DFT results

Calculations on B3 lithium chloride with HSE06 yield an atomic volume of 20.6 Å3/atom. Experimentally, LiCl (Fm-3m) has a volume of 17.00 Å³/atom (diffraction).
Calculations on cubic TaNi$_{5}$ (#216) with SevenNet-0 (machine-learned potential) yield a G$_{VRH}$ of 66.14 GPa, a Young's modulus E in the Hill approximation of 180.1 GPa, a second-order elastic constant C$_{11}$ of 278.4 GPa, a second-order elastic constant C$_{12}$ of 186.3 GPa, a second-order elastic constant C$_{44}$ of 84.34 GPa and a Voigt-Reuss-Hill Poisson ratio ν$_{VRH}$ of 0.362.
Calculations on ilmenite-type LiAsO3 (R-3) with evGW0@r2SCAN yield a theoretical energy band gap of 6.99 eV.
Calculations on trigonal GaSiSb (#164) with SevenNet-l3i5 (machine-learned potential) (remark: without LO-TO splitting) yield a top zone-centre optical mode of 400 cm⁻¹.
Calculations on rutile hafnia with PBEsol yield a G$_{VRH}$ of 105.9 GPa, a Young's modulus E in the Hill approximation of 275.2 GPa, a second-order elastic constant C$_{11}$ of 283.3 GPa, a second-order elastic constant C$_{12}$ of 202.3 GPa, a second-order elastic constant C$_{13}$ of 157.3 GPa and a second-order elastic constant C$_{33}$ of 491.3 GPa. As measured, HfO2 (P21/c) has a shear modulus of 109.2 GPa (powder, sonic resonance at room temperature). As measured, HfO2 (monoclinic, P21/c) has a Young's modulus of 240 GPa (298 K).
With PBEsol, we obtain for Cs4AuCuAs2 (C2/m) (at 2 GPa) (remark: doubtful) an average high-frequency dielectric constant of 8.341 and a directionally averaged long-wavelength refractive index of 2.888.
With r²SCAN, we obtain for orthorhombic BiSbOSe$_{2}$ (#36) (remark: doubtful) an average high-frequency dielectric constant of 13.78 and a directionally averaged long-wavelength refractive index of 3.712.
Calculations on orthorhombic TaCu (#62) with PET-OMat-S (machine-learned potential) (remark: without LO-TO splitting) yield a top zone-centre optical mode of 218 cm⁻¹.
Calculations on Cs2SnCl4IBr (I4mm) with PBEsol yield a hole effective mass (harmonic mean over directions) of 1.036 m0, a G$_{VRH}$ of 5.98 GPa, a Young's modulus E in the Hill approximation of 15.17 GPa, a highest Gamma-point phonon wavenumber of the calculated cell of 278.8 cm⁻¹, an energy of mixing ΔE$_{mix}$ (reference states: Cs$_{2}$SnCl$_{4}$Br$_{2}$ and Cs$_{2}$SnCl$_{4}$I$_{2}$, both in space group I4/mmm) of 2.485 meV/atom and a Voigt-Reuss-Hill Poisson ratio ν$_{VRH}$ of 0.269.
With HSE06, we obtain for monoclinic Ge$_{2}$Te$_{5}$ (#12) an electron effective mass m* of 0.06 m0.
With vdW-DF2, we obtain for cubic IrNi (#221) (remark: without LO-TO splitting) a top zone-centre optical mode of 198 cm⁻¹.
With PBEsol, we obtain for tetragonal SrCaTe$_{2}$ (#123) a softest optical mode frequency at q = 0 (negative if unstable) of 49.03 cm⁻¹, a directionally averaged lattice thermal conductivity κ$_{L}$ at 300 K of 6.746 W/m-K, a 300 K lattice thermal conductivity (LTC) transverse to the c axis of 6.838 W/m-K, a c-axis lattice thermal conductivity at 300 K of 6.563 W/m-K and a mean κ$_{lat}$ of the monoisotopic crystal at T = 300 K of 6.887 W/m-K.
Calculations on trigonal Co$_{2}$AlSi$_{2}$ (#164) (+1.5% (10$\bar{1}$0) biaxial strain, out-of-plane dimension fixed) with LDA yield a density of states N(E) averaged over approximately E$_{F}$ ± 0.2 eV of 0.298 states/eV per atom.
With WC, we obtain for face-centered cubic palladium (under biaxial strain of +0.8% in the (110) plane) a density of states N(E) averaged over approximately E$_{F}$ ± 0.2 eV of 2.299 states/eV per atom, a ⟨v$_{F}$⟩ of 2.870 10⁵ m/s, an orientationally averaged unscreened plasma frequency of 7.241 eV and a directionally averaged resistivity–mean free path product of 4.202 10⁻¹⁶ Ω m². Measurements on unstrained Pd (Fm-3m) find a plasma energy of 5.46 eV (Drude fit by eye to infrared optical constants).
Calculations on Na3TeF (Pm-3m) (-2.4% biaxial strain in the (001) plane) with HSE06 yield a theoretical E$_{g}$^dir of 3.498 eV, an E$_{strained}$ − E$_{unstrained}$ of 5.465 meV/atom and an average in-plane stress (σ$_{xx}$ + σ$_{yy}$)/2 (tensile > 0) of -1.864 GPa.
With PET-OMAD-S+D3(BJ) (machine-learned potential), we obtain for trigonal InGaSSe (#156) (under biaxial strain of -0.75% in the (0001) plane) an E$_{strained}$ − E$_{unstrained}$ of 0.903 meV/atom and an average in-plane stress (σ$_{xx}$ + σ$_{yy}$)/2 (tensile > 0) of -0.832 GPa.
With rigid-ion Morse (force field), we obtain for BaCa2MgSi2O8 (P-3) a softest optical mode frequency at q = 0 (negative if unstable) of 99.17 cm⁻¹.
With r²SCAN, we obtain for rhombohedral Fe$_{7}$Pd (#166) a D$_{calc}$ of 8.392 g/cm³, a mean nearest-neighbor separation of 2.450 angstrom, a unit-cell parameter a of 4.119 angstrom, a c of 20.09 angstrom and an average Pd-site bond length (8 nearest neighbors) of 2.550 angstrom.
With PBEsol, we obtain for orthorhombic Ag$_{2}$GeTe$_{2}$S (#36) a v$_{t}$ (polycrystal) of 1.521 km s⁻¹ and a θ$_{D}$ from the mean sound velocity of 170.4 K.
Calculations on monoclinic Hf$_{3}$N$_{4}$ (hafnium(IV) nitride) (#12) (under biaxial strain of -2.25% in the (001) plane) with PET-OMat-S (machine-learned potential) yield an E$_{strained}$ − E$_{unstrained}$ of 17.00 meV/atom and an average in-plane stress (σ$_{xx}$ + σ$_{yy}$)/2 (tensile > 0) of -9.412 GPa.
Calculations on Cd3ZnO4 (P-43m) (+0.5% biaxial strain in the (110) plane) with r²SCAN yield a softest optical mode frequency at q = 0 (negative if unstable) of 75.02 cm⁻¹.
With r²SCAN, we obtain for GaVO4 (I41/amd) (at 6 GPa) (remark: doubtful: two programs disagree under PBEsol) an optical anisotropy Δn (n$_{e}$ − n$_{o}$) of 0.077.
With r²SCAN, we obtain for rhombohedral Na$_{3}$WO$_{3}$F$_{3}$ (#146) (-1.2% [0001] uniaxial strain) an atomic volume of 13.1 Å3/atom.
Calculations on Cd4Hg2Se2TeS3 (C2) with SevenNet-0+D3(BJ) (machine-learned potential) yield a G$_{VRH}$ of 9.99 GPa, a Young's modulus E in the Hill approximation of 28.09 GPa, a highest Gamma-point phonon wavenumber of the calculated cell of 254.7 cm⁻¹, an energy of mixing ΔE$_{mix}$ (reference states: Cd$_{2}$HgSeTe$_{2}$ and Cd$_{2}$HgSeS$_{2}$, both in space group Imm2) of 13.62 meV/atom, a Voigt-Reuss-Hill Poisson ratio ν$_{VRH}$ of 0.406 and a longitudinal wave speed c$_{L}$ in a polycrystal of 3.223 km s⁻¹.